Within DFT-PBEsol, tetragonal CdCu2SiSe4 in No. 82 (biaxial ε_∥ = +1.2%, (001) plane) is found to have a lattice constant a of 5.677 Å, a c-axis lattice parameter of 11.06 Å, a D_calc of 5.437 g/cm^3, a ⟨d_NN⟩ of 2.385 Å, a d_min(Cd–first shell) of 2.614 Å and a maximum distance from Cd to its first-shell neighbors of 2.614 Å.
monoclinic CrPdO2 in No. 12 (biaxial ε_∥ = -1.5%, (001) plane) was studied in DFT-PBE, where its V/N equals 11.1 Å^3/atom.
Within DFT-r2SCAN, rhombohedral HfW4CN4 in No. 160 (with the lattice vectors of Ti4HfCN4) is found to have a DOS near E_F (about ±0.2 eV) of 0.500 states/eV per atom.
monoclinic ordered Zr0.25Ti0.75O2 in No. 12 (biaxial ε_∥ = +1%, (001) plane) was studied in DFT (LDA), where its lattice constant a equals 9.283 Å, its b-axis length equals 6.072 Å, its c-axis lattice parameter equals 4.570 Å, its D_calc equals 4.679 g/cm^3, its ⟨d_NN⟩ equals 1.953 Å and its d_min(Zr–first shell) equals 2.060 Å.
Within LAK, orthorhombic Ni2IrSi6 in No. 71 (remark: doubtful: it includes the strain energy of another functional's geometry) is found to have a ΔE_f of -0.32 eV atom⁻¹.
Within GFN1-xTB (tight binding), trigonal Al3Ga3As5Sb in No. 156 (biaxial ε_∥ = -1.5%, (10-10) plane) is found to have a strain energy E_s of 3.498 meV per atom and an average in-plane normal stress (+ tensile, − compressive) of -1.630 GPa.
trigonal MnHgTe2 in No. 164 (with the lattice vectors of CdMnTe2) was studied in DFT-PBEsol, where its magnetic moment equals 0.87 μ_B/atom.
Within DFT-PBE, monoclinic ordered Si2.5Ge0.5N4 in No. 6 (biaxial ε_∥ = +3%, (001) plane) is found to have a computed energy band gap of 3.42 eV.
Within DFT-PBEsol, Zn8S5Se3 in P3m1 (-2% uniaxial strain along [1-100]) is found to have a hole conductivity effective mass (directional harmonic mean) of 0.385 m₀, a strain energy E_s of 2.342 meV per atom and a uniaxial tensile stress (negative in compression) of -1.735 GPa.
monoclinic Ni2PdPtGe4 in No. 6 (biaxial ε_∥ = +2%, (001) plane) was studied in DFT-r2SCAN (remark: doubtful: the average over energy may be far from the value at the Fermi level itself, and can even change the other way), where its DOS near E_F (about ±0.2 eV) equals 0.274 states/eV per atom.
Within DFT-PBEsol, tetragonal InBa2PO6 in No. 123 is found to have a V/N of 13.0 Å^3/atom.
Within DFT (LDA), monoclinic ordered RuGe0.5Si0.5 in No. 4 ([010] axis strained uniaxially by +0.8%) (remark: doubtful: the gap is so narrow that the bands may be crossed or inverted) is found to have a computed energy band gap of 0.10 eV. In the lab, unstrained RuGe0.5Si0.5 (alloy, P213) shows a band gap of 0.2 eV (electrical transport).
tetragonal ordered Ba0.8Ca0.2SnO3 in No. 123 was studied in DFT-r2SCAN, where its D_calc equals 6.793 g/cm^3, its ⟨d_NN⟩ equals 2.218 Å, its lattice constant a equals 4.113 Å, its c-axis lattice parameter equals 20.56 Å and its average distance from the Ca site to its 12 nearest neighbors equals 2.853 Å.
trigonal Sc2InN3 in No. 164 (with the lattice vectors of YSc2N3) was studied in DFT-HSE06, where its computed energy band gap equals 2.11 eV.
tetragonal GaBP2 in No. 115 was studied in DFT-PBE (remark: doubtful), where its average high-frequency dielectric constant equals 10.88.
Within optB88-vdW, triclinic Pt2AlAuF12 in No. 2 is found to have a V/N of 13.0 Å^3/atom.
Within DFT (LDA), monoclinic Ni3CoGe2Si2 in No. 6 (biaxial ε_∥ = +2.25%, (001) plane) is found to have a DOS near E_F (about ±0.2 eV) of 0.310 states/eV per atom.
AgCu2In in P4/mmm was studied in DFT-PBE, where its minimum optical phonon frequency ω_min at the Γ point (imaginary modes negative) equals 51.17 cm⁻¹.
SnSiO4 in R-3m was studied in rigid-ion Morse (force field), where its V/N equals 22.5 Å^3/atom.
Within rigid-ion Morse (force field), Mg2Zn3O5 in Cm is found to have a minimum optical phonon frequency ω_min at the Γ point (imaginary modes negative) of 115.7 cm⁻¹.
Within MACE-MPA-0 (machine-learned potential), cubic InScLa2O6 in No. 225 (remark: without LO-TO splitting) is found to have a highest Γ-point phonon frequency of 779 cm⁻¹.
trigonal Zn3Cd3S5Se in No. 156 ([11-20] axis strained uniaxially by +1%) was studied in HSE06@PBE, where its computed energy band gap equals 2.19 eV.
monoclinic CoPtRu2Si4 in No. 6 was studied in MACE-MPA-0 (machine-learned potential), where its arithmetic mean of the Voigt and Reuss shear moduli equals 93.39 GPa and its aggregate Young's modulus Y (VRH) equals 240.6 GPa.
Within optB86b-vdW, cubic ZnFe in No. 221 is found to have a DOS near E_F (about ±0.2 eV) of 1.095 states/eV per atom, a mean carrier speed at the Fermi energy of 2.835 10⁵ m/s, an electron spin polarization in an energy window around E_F of -50.38 % and a maximum atom-resolved spin moment of 2.041 μB.